Simulation summary

crystal  symmetry  method  atomic volume [Å³/atom]  observed
UO2(SO4)  P42/m  DFT-r2SCAN  15.9  UO2(SO4) (P21/c): volume = 15.08 Å³/atom (diffraction)
Li4Zn5Si3  P-6m2  r2SCAN+rVV10  14.7  -
YRuRhB2  Fdd2, #43  DFT-PBE  14.4  -
SnP2S6  C2, #5  r2SCAN+rVV10  25.1  -
RbOH  Cmc2_1, #36  DFT-r2SCAN  15.8  -
TaSeS2  P21/m  vdW-DF3-opt2  19.4  -
Li2CoN  P6/mmm, #191  DFT-r2SCAN  10.8  -
FeMo2S4  C2/c  DFT-r2SCAN  16.5  FeMo2S4 (Cc): volume = 16.30 Å³/atom (diffraction)